Computed values

We ran SevenNet-l3i5 (machine-learned potential) on Mg3HgSe4 [Pmm2] and found that its VRH shear modulus G is 16.78 GPa, its polycrystalline Young's modulus (Hill) is 44.58 GPa, its Poisson's ratio (Voigt–Reuss–Hill average) is 0.329, its speed of sound (longitudinal, polycrystalline) is 3.877 km s⁻¹, its polycrystalline shear wave velocity is 1.959 km s⁻¹ and its Debye temperature Θ_D from the average sound velocity is 215.3 K.
When Au3AlSbBi [P21/m] is calculated with MACE-MPA-0 (machine-learned potential), the VRH shear modulus G is 11.79 GPa, the polycrystalline Young's modulus (Hill) is 32.89 GPa, the Poisson's ratio (Voigt–Reuss–Hill average) is 0.394, the speed of sound (longitudinal, polycrystalline) is 2.415 km s⁻¹, the polycrystalline shear wave velocity is 1.009 km s⁻¹ and the Debye temperature Θ_D from the average sound velocity is 120.1 K.
We ran MACE-MPA-0 (machine-learned potential) on Y3NbO7 [Cmcm] and found that its VRH shear modulus G is 71.37 GPa, its polycrystalline Young's modulus (Hill) is 182.2 GPa, its Poisson's ratio (Voigt–Reuss–Hill average) is 0.276, its speed of sound (longitudinal, polycrystalline) is 6.623 km s⁻¹, its polycrystalline shear wave velocity is 3.682 km s⁻¹ and its Debye temperature Θ_D from the average sound velocity is 512.4 K. Experiment gives Y3NbO7 (Fm-3m) a Young's modulus of 236 GPa.
When Ru6HfGe4 [P-6m2] is calculated with PET-OMat-S (machine-learned potential), the VRH shear modulus G is 67.65 GPa, the polycrystalline Young's modulus (Hill) is 182.8 GPa, the elastic stiffness c11 is 285.2 GPa, the elastic stiffness c12 is 167.2 GPa, the elastic stiffness c13 is 169.1 GPa and the elastic stiffness c33 is 264.5 GPa.
We ran MACE-MPA-0+D3(BJ) (machine-learned potential) on C4H20B4Br2N2O6 [P-1] (external pressure of 3 GPa) and found that its VRH shear modulus G is 8.20 GPa, its polycrystalline Young's modulus (Hill) is 22.51 GPa and its Poisson's ratio (Voigt–Reuss–Hill average) is 0.373.
We ran PET-OMat-S (machine-learned potential) on Ni8Al2P [Immm] and found that its VRH shear modulus G is 62.01 GPa, its polycrystalline Young's modulus (Hill) is 166.4 GPa, its Poisson's ratio (Voigt–Reuss–Hill average) is 0.342, its speed of sound (longitudinal, polycrystalline) is 5.946 km s⁻¹, its polycrystalline shear wave velocity is 2.916 km s⁻¹ and its Debye temperature Θ_D from the average sound velocity is 432.2 K.
When Sn3GeSi8 [Cm] is calculated with PET-OMat-S (machine-learned potential), the VRH shear modulus G is 27.92 GPa, the polycrystalline Young's modulus (Hill) is 71.51 GPa, the Poisson's ratio (Voigt–Reuss–Hill average) is 0.281, the empirically estimated Vickers hardness is 4.216 GPa, the speed of sound (longitudinal, polycrystalline) is 5.121 km s⁻¹ and the polycrystalline shear wave velocity is 2.828 km s⁻¹.
We ran PET-OMat-S (machine-learned potential) on NbIrCu4 [F-43m] and found that its VRH shear modulus G is 83.81 GPa, its polycrystalline Young's modulus (Hill) is 219.3 GPa, its elastic stiffness c11 is 314.6 GPa, its elastic stiffness c12 is 128.3 GPa, its elastic stiffness c44 is 78.12 GPa and its Poisson's ratio (Voigt–Reuss–Hill average) is 0.308.
When ZnHg5S2Te4 [P3m1] (on the lattice of CdHg5S2Te4) is calculated with PET-OMat-S (machine-learned potential), the VRH shear modulus G is 14.74 GPa, the polycrystalline Young's modulus (Hill) is 38.28 GPa, the elastic stiffness c11 is 53.68 GPa, the elastic stiffness c12 is 21.18 GPa, the elastic stiffness c13 is 18.27 GPa and the elastic stiffness c33 is 62.74 GPa.
We ran MACE-MPA-0 (machine-learned potential) on V6TeSe [P-3] and found that its VRH shear modulus G is 52.68 GPa, its polycrystalline Young's modulus (Hill) is 139.9 GPa, its highest Gamma-point phonon wavenumber of the calculated cell is 175.6 cm⁻¹, its total energy with respect to the Pm-3-ordered phase is -18.03 meV per atom, its Poisson's ratio (Voigt–Reuss–Hill average) is 0.328 and its speed of sound (longitudinal, polycrystalline) is 5.183 km s⁻¹.
When MgSnB4 [P6/mmm] is calculated with PET-MAD-S 1.6 (machine-learned potential), the VRH shear modulus G is 103.0 GPa, the polycrystalline Young's modulus (Hill) is 248.4 GPa, the elastic stiffness c11 is 414.5 GPa, the elastic stiffness c12 is 69.23 GPa, the elastic stiffness c13 is 51.20 GPa and the elastic stiffness c33 is 185.9 GPa.
When CaPdPO6 [P312] is calculated with SevenNet-0 (machine-learned potential), the VRH shear modulus G is 41.45 GPa, the polycrystalline Young's modulus (Hill) is 110.7 GPa, the elastic stiffness c11 is 236.4 GPa, the elastic stiffness c12 is 145.1 GPa, the elastic stiffness c13 is 59.48 GPa and the elastic stiffness c33 is 118.4 GPa.
We ran MACE-MPA-0 (machine-learned potential) on Ta4VCo5 [P4/mmm] and found that its VRH shear modulus G is 46.71 GPa, its polycrystalline Young's modulus (Hill) is 129.9 GPa, its elastic stiffness c11 is 239.6 GPa, its elastic stiffness c12 is 163.0 GPa, its elastic stiffness c13 is 179.2 GPa and its elastic stiffness c33 is 260.1 GPa.
We ran PET-OMat-S (machine-learned potential) on Rb2GeBr3Cl2I [Cm] and found that its VRH shear modulus G is 3.37 GPa, its polycrystalline Young's modulus (Hill) is 8.87 GPa, its Poisson's ratio (Voigt–Reuss–Hill average) is 0.315, its speed of sound (longitudinal, polycrystalline) is 1.889 km s⁻¹, its polycrystalline shear wave velocity is 0.983 km s⁻¹ and its Debye temperature Θ_D from the average sound velocity is 99.19 K.
We ran PET-MAD-S 1.6 (machine-learned potential) on In5GaP4Sb2 [Pmm2] and found that its VRH shear modulus G is 28.02 GPa, its polycrystalline Young's modulus (Hill) is 72.40 GPa, its Poisson's ratio (Voigt–Reuss–Hill average) is 0.292, its empirically estimated Vickers hardness is 4.231 GPa, its speed of sound (longitudinal, polycrystalline) is 4.330 km s⁻¹ and its polycrystalline shear wave velocity is 2.347 km s⁻¹.
When ZrVNi2Si4 [P4mm] is calculated with PET-OMat-S (machine-learned potential), the VRH shear modulus G is 87.17 GPa, the polycrystalline Young's modulus (Hill) is 218.0 GPa, the elastic stiffness c11 is 245.8 GPa, the elastic stiffness c12 is 119.2 GPa, the elastic stiffness c13 is 99.71 GPa and the elastic stiffness c33 is 194.0 GPa.
We ran SOGGA11 on YHfTaO6 [P-31c] and found that its VRH shear modulus G is 63.30 GPa, its polycrystalline Young's modulus (Hill) is 164.5 GPa, its elastic stiffness c11 is 283.4 GPa, its elastic stiffness c12 is 125.8 GPa and its elastic stiffness c13 is 79.10 GPa.
We ran MACE-MPA-0+D3(BJ) (machine-learned potential) on C34H24Se2 [C2/c] (remark: doubtful: it relaxed to a cell whose proportions differ from the given one's by over 8%) and found that its VRH shear modulus G is 4.01 GPa, its polycrystalline Young's modulus (Hill) is 10.98 GPa and its Poisson's ratio (Voigt–Reuss–Hill average) is 0.368.
We ran SevenNet-0 (machine-learned potential) on Mn3PtNi4 [I4/mmm] (remark: doubtful: it relaxed to a cell whose proportions differ from the given one's by over 8%) and found that its VRH shear modulus G is 49.13 GPa, its polycrystalline Young's modulus (Hill) is 133.3 GPa, its elastic stiffness c11 is 205.3 GPa, its elastic stiffness c12 is 132.4 GPa, its elastic stiffness c13 is 129.7 GPa and its elastic stiffness c33 is 205.7 GPa.
We ran DFT-PBEsol on CuFeBr2I2 [P1] and found that its VRH shear modulus G is 6.45 GPa, its polycrystalline Young's modulus (Hill) is 15.50 GPa, its highest spin magnetic moment among all atomic sites is 3.468 μ_B, its Poisson's ratio (Voigt–Reuss–Hill average) is 0.200, its speed of sound (longitudinal, polycrystalline) is 1.912 km s⁻¹ and its polycrystalline shear wave velocity is 1.170 km s⁻¹.
We ran SevenNet-0 (machine-learned potential) on In8As7Sb [R3] and found that its VRH shear modulus G is 15.42 GPa, its polycrystalline Young's modulus (Hill) is 41.52 GPa, its elastic stiffness c11 is 63.16 GPa, its elastic stiffness c12 is 33.53 GPa, its elastic stiffness c13 is 36.71 GPa and its elastic stiffness c33 is 66.05 GPa.
When Mg2HgZnTe4 [Cm] is calculated with PET-OMAD-S (machine-learned potential), the VRH shear modulus G is 12.85 GPa, the polycrystalline Young's modulus (Hill) is 34.65 GPa, the Poisson's ratio (Voigt–Reuss–Hill average) is 0.348, the speed of sound (longitudinal, polycrystalline) is 3.222 km s⁻¹, the polycrystalline shear wave velocity is 1.556 km s⁻¹ and the Debye temperature Θ_D from the average sound velocity is 163.6 K.
When ScGa2Al2 [I4/mmm] is calculated with SevenNet-l3i5 (machine-learned potential), the VRH shear modulus G is 6.23 GPa, the polycrystalline Young's modulus (Hill) is 18.17 GPa, the elastic stiffness c11 is 83.55 GPa, the elastic stiffness c12 is 78.17 GPa, the elastic stiffness c13 is 55.42 GPa and the elastic stiffness c33 is 94.68 GPa.
When HfAlGa2 [P4/mmm] is calculated with MACE-MPA-0 (machine-learned potential), the VRH shear modulus G is 46.98 GPa, the polycrystalline Young's modulus (Hill) is 123.4 GPa, the elastic stiffness c11 is 159.3 GPa, the elastic stiffness c12 is 78.15 GPa, the elastic stiffness c13 is 87.21 GPa and the elastic stiffness c33 is 170.5 GPa.
When Co2Ti3Ge4 [C2/m] is calculated with PET-OMat-S (machine-learned potential), the VRH shear modulus G is 59.79 GPa, the polycrystalline Young's modulus (Hill) is 156.5 GPa, the Poisson's ratio (Voigt–Reuss–Hill average) is 0.308, the speed of sound (longitudinal, polycrystalline) is 5.614 km s⁻¹, the polycrystalline shear wave velocity is 2.954 km s⁻¹ and the Debye temperature Θ_D from the average sound velocity is 400.0 K.
When HfZr2GeO8 [Cmmm] is calculated with DFT-r2SCAN, the VRH shear modulus G is 111.2 GPa, the polycrystalline Young's modulus (Hill) is 286.5 GPa, the Poisson's ratio (Voigt–Reuss–Hill average) is 0.288, the speed of sound (longitudinal, polycrystalline) is 7.554 km s⁻¹ and the polycrystalline shear wave velocity is 4.120 km s⁻¹.
When Sc2InS [R-3m] is calculated with MACE-MPA-0 (machine-learned potential), the VRH shear modulus G is 42.50 GPa, the polycrystalline Young's modulus (Hill) is 107.5 GPa, the elastic stiffness c11 is 127.0 GPa, the elastic stiffness c12 is 42.13 GPa, the elastic stiffness c13 is 52.75 GPa and the elastic stiffness c33 is 137.8 GPa.
When AlB3N3P [Amm2] is calculated with SevenNet-0 (machine-learned potential), the VRH shear modulus G is 45.09 GPa, the polycrystalline Young's modulus (Hill) is 120.9 GPa, the Poisson's ratio (Voigt–Reuss–Hill average) is 0.341, the speed of sound (longitudinal, polycrystalline) is 7.758 km s⁻¹, the polycrystalline shear wave velocity is 3.813 km s⁻¹ and the Debye temperature Θ_D from the average sound velocity is 616.0 K.
We ran MACE-MPA-0 (machine-learned potential) on Pb3MgSe4 [I4/mmm] and found that its VRH shear modulus G is 21.70 GPa, its polycrystalline Young's modulus (Hill) is 56.32 GPa, its elastic stiffness c11 is 95.40 GPa, its elastic stiffness c12 is 19.69 GPa, its elastic stiffness c13 is 21.05 GPa and its elastic stiffness c33 is 103.8 GPa.
We ran DFT-r2SCAN on 6H-SiC [P63mc] and found that its VRH shear modulus G is 202.7 GPa, its polycrystalline Young's modulus (Hill) is 468.9 GPa, its elastic stiffness c11 is 523.2 GPa, its elastic stiffness c12 is 110.3 GPa and its elastic stiffness c13 is 51.66 GPa. In experiments on it, the shear modulus is 195 GPa (α (mainly 6H), ceramic, hot-pressed, Al-based sintering aid, ultrasonic wave speeds), the Young's modulus is 470 GPa (6H, single crystal, 298 K, indentation on basal plane; platelets with minor 4H, indentation elastic recovery), the C11 is 502 GPa (6H, single crystal), the C12 is 92 GPa (6H, 70 to 300 K) and the C13 is 52 GPa (6-layer polytype, single crystal, 300 K).
We ran MACE-MPA-0 (machine-learned potential) on NiGaO3 [P63/mmc] and found that its VRH shear modulus G is 41.00 GPa, its polycrystalline Young's modulus (Hill) is 113.5 GPa, its elastic stiffness c11 is 224.7 GPa, its elastic stiffness c12 is 169.3 GPa, its elastic stiffness c13 is 111.5 GPa and its elastic stiffness c33 is 241.5 GPa.
When MgCu5S3Te3 [P3m1] is calculated with PET-OMAD-S (machine-learned potential), the VRH shear modulus G is 4.48 GPa, the polycrystalline Young's modulus (Hill) is 13.16 GPa, the elastic stiffness c11 is 73.59 GPa, the elastic stiffness c12 is 68.86 GPa, the elastic stiffness c13 is 55.12 GPa and the elastic stiffness c33 is 103.9 GPa.